pyrite iron(II) disulfide was studied in revPBE, where its B0 equals 147 GPa. Measurements on it find a bulk modulus of 147.4 GPa (pyrite, adiabatic).

Within HSEsol, zinc-blende cadmium selenide is found to have a theoretical Eg^dir of 1.41 eV. When it is measured, the band gap is 1.7 eV (sphalerite, 300 K, direct).

Within PBE, orthorhombic ZnGeN2 in Pna21 is found to have an atomic volume of 12 Å³ per atom. Experimentally, it has a volume of 11.40 Å³/atom (diffraction).

zinc-blende ZnS in F-43m was studied in PET-OMat (a learned potential that was trained on PBE), at its own relaxed structure and not DFT's, where its enthalpy of formation equals -0.8 eV/atom. Experiment gives it a formation enthalpy of -205.98 kJ/mol (sphalerite, 298.15 K).

Within rev-vdW-DF2, cubic cesium tin(IV) bromide is found to have an enthalpy of formation of -1.3 eV/atom.

cubic lead(II) fluoride was studied in LAK, where its lattice constant a equals 5.983 angstrom. In experiments on it, a = 5.94 Å (diffraction).

CdSiP2 in I-42d was studied in r2SCANh, where its orientation-averaged shear modulus G equals 43.7 GPa, its isotropic modulus of elasticity E equals 112 GPa, its ν (polycrystalline) equals 0.281, its elastic constant C11 equals 131 GPa, its elastic constant C12 equals 60.2 GPa and its elastic constant C13 equals 68.6 GPa.

EuO in Fm-3m was studied in vdW-DF-cx, where its orientation-averaged shear modulus G equals 69.9 GPa, its isotropic modulus of elasticity E equals 173 GPa, its ν (polycrystalline) equals 0.238, its elastic constant C11 equals 239 GPa, its elastic constant C12 equals 46.0 GPa and its elastic constant C13 equals 46.0 GPa. When EuO (Fm-3m) is measured, the C11 is 192 GPa (single crystal, 78 K, ultrasonic velocities) and the C12 is 42.5 GPa (single crystal, 78 K, ultrasonic velocities).